Computed values

A 2D form of CdSnS2 (space group R3m) (1 monolayer) was studied in PBE+D3, where its calculated smallest direct gap equals 0.909 eV.

Within PBE0@PBE, a 2D form of In6Se5S (space group Cm) (1 monolayer) is found to have a calculated smallest direct gap of 3.091 eV.

Within PBE+D3(BJ), a (110)-oriented surface of GaAlN2 (space group P4/mmm) (12.4 Å thick) is found to have a calculated smallest direct gap of 1.569 eV.

Within GGA-PBE, a (11-20)-oriented surface of InAlSbAs (space group P3m1) (10.9 Å thick) is found to have a calculated smallest direct gap of 0.822 eV.

Within HSE06@PBE, a (100)-oriented surface of HfO2 (space group P42/nmc) (3.5 Å thick) is found to have a calculated smallest direct gap of 5.754 eV. As measured, bulk HfO2 (monoclinic, P21/c) has a smallest direct gap of 5.61 eV (powder, 300 K, diffuse reflectance).

ferroelectric LiTaO3 (space group R3c) was studied in GGA-PBE, where its calculated smallest direct gap equals 3.796 eV. In experiments on it, the smallest direct gap is 4.9 eV (298 K).

A 2D form of Ge2TeSe (space group Pmc21) (N = 4 layers) was studied in rev-vdW-DF2, where its calculated smallest direct gap equals 0.274 eV.

Within WC, a (010)-oriented surface of In2GaP3 (space group Imm2) (6.1 Å thick) is found to have a calculated smallest direct gap of 0.992 eV.